DFT results

Crystal & Space group & System & Theory & Remark & Result & experimental value \\
\hline
Tb$_{2}$BaO$_{4}$ & Pnma, no. 62 & - & r2SCAN (on a learned potential's structures, which DFT didn't relax again where its forces were small, with any size correction from that potential's own relaxations) & - & migration barrier for interstitial Cu along the easiest path 1.003 eV & - \\
Pt2Tl3 & R-3c & - & DFT-r2SCAN & - & net moment 0.00 μB per atom & - \\
AgAl3As2Te2 & P-4m2 & - & DFT-r2SCAN & - & energy of formation -0.50 eV per atom & - \\
Mo$_{2}$LaTlO$_{8}$ & I$\bar{4}$, no. 82 & (101) slab & DFT-r2SCAN & - & surface energy 0.50 J/m² & - \\
AlMg$_{2}$AgS$_{4}$ & I$\bar{4}$2m, no. 121 & - & r2SCAN+rVV10 & - & energy of the cheapest swap of two unlike atoms 0.53 eV & - \\
Zn$_{7}$MgO$_{8}$ & Cm, no. 8 & - & DFT-r2SCAN & - & volume 11.8 Å³ per atom & - \\
B2 NiMn & - & - & DFT-r2SCAN & - & density 7.57 g/cm³; energy above competing phases -65 meV/atom; cohesive energy 4.22 eV/atom; states at Fermi level 0.49 per eV per atom & - \\
Ca7SbSi8Te8O48 & P1 & - & r2SCANh & - & energy of formation -2.20 eV per atom & - \\
Ca$_{2}$Sr$_{2}$NF$_{5}$ & Immm, no. 71 & - & DFT-HSE06 & - & volume 16.6 Å³ per atom & - \\
Ti$_{3}$Sc$_{4}$O$_{12}$ & P$\bar{1}$, no. 2 & Mg$_{i}$ & the study of a defect in HSE06 (with r2SCAN's lattice and size correction) & - & defect's deepest level by HSE06, from the nearer band edge 1.08 eV & - \\
AgRh$_{15}$Mn$_{16}$Si$_{16}$ & Cm, no. 8 & - & DFT-r2SCAN & - & density 7.37 g/cm³; energy above competing phases 22 meV/atom; cohesive energy 5.06 eV/atom; states at Fermi level 0.28 per eV per atom & - \\
Bi$_{7}$CuNi$_{8}$Y$_{8}$ & F$\bar{4}$3m, no. 216 & - & DFT-HSE06 & - & computed band gap 0.00 eV & - \\
Ga$_{2}$Sr$_{3}$P$_{4}$ & C2/c, no. 15 & - & the study of doping limits (r2SCAN, against HSE06's band edges) & - & n-type doping limit below the conduction-band bottom 0.06 eV; p-type doping limit above the valence-band top -0.25 eV & - \\
beta-MoGe$_{2}$ & - & - & DFT-r2SCAN & - & shear modulus 151 GPa; Young's modulus 353 GPa & - \\
InPd$_{2}$Se$_{3}$ & P$\bar{3}$m1, no. 164 & - & DFT-r2SCAN & - & net moment 0.00 μB per atom & - \\
Hf$_{6}$Sr$_{24}$O$_{35}$Se & P1, no. 1 & (11$\bar{1}$) slab & DFT-r2SCAN & - & surface energy 0.90 J/m² & - \\
Sb2TeS5 & Cmcm & (110) surface & r2SCAN+rVV10 & perhaps lowered by a distortion & surface energy 0.14 J/m² & - \\
TlLu$_{3}$ & P6$_{3}$/mmc, no. 194 & (10$\bar{1}$0) slab & DFT-r2SCAN & - & work function 3.70 eV & - \\
Ag2GeO3 & P212121 & Ga on Ge's site & the study of a defect (r2SCAN, against HSE06's band edges, with one trapped carrier's self-interaction removed) & - & defect's formation energy in mid-gap, under the growth that favours it 0.88 eV & - \\
Zn$_{3}$W & Pm$\bar{3}$m, no. 221 & - & derived from r2SCAN, and from the RPA on the lowest face (on RPBE's orbitals, with r2SCAN's relaxation) & - & ratio of shear modulus times atomic spacing to surface energy by the RPA 10.5 & - \\
Ga$_{3}$Fe$_{5}$Ge$_{2}$ & P4/mmm, no. 123 & - & DFT-r2SCAN & - & largest atomic moment 2.82 μB; magnetisation 0.00 T; size of the spin polarisation at Fermi level 0.00 %; lead of parallel spins over the best other order -61 meV per magnetic atom & - \\
Al2Si2Tb & P-3m1 & (10-11) facet & DFT-r2SCAN & - & work function 3.50 eV & - \\
stannite SnBeCu$_{2}$S$_{4}$ & - & - & DFT-HSE06 & - & computed least direct gap 1.29 eV; computed band gap with spin-orbit coupling 1.28 eV; density 4.30 g/cm³; energy above competing phases 8 meV/atom & - \\
Ni$_{5}$La$_{9}$O$_{19}$ & Pmma, no. 51 & neutral Vac$_{O}$, O-rich growth conditions & DFT-r2SCAN & - & defect formation energy 2.53 eV & - \\
AlB2-type HfB2 & P6/mmm & compare: elements & DFT-PBEsol & - & volume in PBEsol 9.73 Å³ per atom; formation energy in PBEsol -1.081 eV per atom & volume = 9.90 Å³/atom (diffraction), formation enthalpy = -335.98 kJ/mol (AlB2 type, 298 K) \\
Ir$_{7}$Zr & Fm$\bar{3}$m, no. 225 & - & DFT-r2SCAN & - & density 20.14 g/cm³; energy above competing phases 13 meV/atom; cohesive energy 7.33 eV/atom; states at Fermi level 0.60 per eV per atom & - \\
In$_{15}$CuSb$_{8}$P$_{8}$ & C2, no. 5 & - & r2SCAN+rVV10 & - & energy of formation -0.20 eV per atom & - \\
As$_{2}$TeSe$_{6}$ & C2/m, no. 12 & (101) slab & r2SCAN+D4 & - & work function 5.06 eV & - \\
ScAuS$_{2}$ & R$\bar{3}$m, no. 166 & - & DFT-HSE06 & - & volume 23.0 Å³ per atom & - \\
Ga$_{31}$ReSb$_{8}$As$_{24}$ & R3m, no. 160 & - & DFT-r2SCAN & - & density 5.49 g/cm³; energy above competing phases 69 meV/atom; cohesive energy 3.21 eV/atom & - \\
In$_{16}$Sc$_{15}$PrO$_{48}$ & R3, no. 146 & - & r2SCANh & 4f levels left out & computed band gap 4.65 eV & - \\
La11Au12SnBi16 & P-4 & - & HSEsol & - & computed band gap 0.00 eV & - \\